## ZrVNbSb (I4/mmm, No. 139)
HISS results
volume: 18.4 Å³ per atom

## NiAl$_{4}$ (I4/m, No. 87), -2.4% (001) biaxial strain
DFT-r2SCAN results
volume: 13.8 Å³ per atom

## LuPdAl (Pnma, No. 62), uniaxially strained by +3% along [001]
PET-OMAD-S (machine-learned potential) results
volume: 18.7 Å³ per atom

## Mg$_{8}$SSe$_{7}$ (P3m1, No. 156)
DFT-HSE06 results
volume: 25.8 Å³ per atom

## HgSnSeTe (P6$_{3}$mc, No. 186)
r2SCAN+rVV10 results
volume: 33.1 Å³ per atom

## Mg4LaAl3 (P4/mmm), -2% biaxial strain in the (100) plane
DFT-r2SCAN results
volume: 23.5 Å³ per atom

## Sr$_{2}$Cu$_{2}$O$_{5}$ (Pbam, No. 55), uniaxially strained by -3% along [001]
PET-OMAD-S (machine-learned potential) results
volume: 12.0 Å³ per atom

## C$_{10}$H$_{7}$N$_{3}$ (P-1, No. 2)
r2SCAN+D3(BJ) results
volume: 10.1 Å³ per atom
lab value: volume 10.36 Å³/atom (114 K, diffraction)